{"compound": "Sr2CuFeO3S", "space_group": "P4/nmm", "method": "r²SCAN", "density of states within about 0.4 eV of the Fermi energy [states/eV per atom]": 0.118, "spin polarization P close to the Fermi level [%]": -46.09, "largest atomic spin magnetic moment [Bohr magnetons]": 3.786, "measured": "ordered moment 3.42 μB (for Fe, 1.5 K, neutron powder diffraction)"}
{"compound": "Sc2S2BrI", "space_group": "Pmm2", "system": "two-dimensional (2D) nanosheet, 2-layer slab", "method": "rVV10", "remark": "doubtful", "electron effective mass [mₑ]": 1.14}
{"compound": "TaNi9Zn2", "space_group": "P4/mmm", "system": "In_Zn center, site fraction 1/8", "method": "GGA-PBEsol", "unit-cell parameter a [Å]": 3.581, "c [Å]": 10.63, "average bond length at the dopant site (12 nearest neighbors) [Å]": 2.579, "change in cell volume per atom [%]": 1.186}
{"compound": "Fe3RhPd2(100)", "space_group": "Cmmm", "system": "7.5 Å thin film", "method": "GGA-PBEsol", "surface formation energy [J m⁻²]": 2.28}
{"compound": "Sn2AsTe", "space_group": "R3m", "method": "r²SCAN", "density of states within about 0.2 eV of the Fermi energy [states/eV per atom]": 0.497, "mean magnitude of the group velocity on the Fermi surface [10⁵ m/s]": 5.925}
{"compound": "Zr2N(001)", "space_group": "I4_1/amd", "system": "7.1 Å thin film", "method": "MS1", "density of states within about 0.2 eV of the Fermi energy [states/eV per atom]": 0.491}
{"compound": "Y5AuSe4(100)", "space_group": "I4/m", "system": "18.1 Å thin film", "method": "r²SCAN", "calculated energy band gap [eV]": 0.00}
{"compound": "VW2GeSi5", "space_group": "I4mm", "method": "r²SCAN", "unit-cell parameter a [Å]": 3.201, "c [Å]": 23.59}
{"compound": "Sc5CCl8", "space_group": "C2/m", "system": "I substituting for Cl (site 2 of 4), 1 in 16", "method": "r²SCAN", "energy of substitution [eV]": 1.59}
{"compound": "YZr2Ga9", "space_group": "P4/mmm", "system": "Ta_Zr center, site fraction 1/4", "method": "HSE", "density of states within about 0.4 eV of the Fermi energy [states/eV per atom]": 0.339}
{"compound": "Mo3Ir", "space_group": "Pm-3n", "method": "GGA-PBEsol", "density of states within about 0.4 eV of the Fermi energy [states/eV per atom]": 1.088}
{"compound": "LaYAsSb(11-20)", "space_group": "R3m", "system": "10.8 Å thin film", "method": "r²SCAN", "avg. NN distance r_NN [Å]": 2.953, "slab thickness between the outermost nuclei [Å]": 9.172, "minimum nearest-neighbour distance [Å]": 2.821}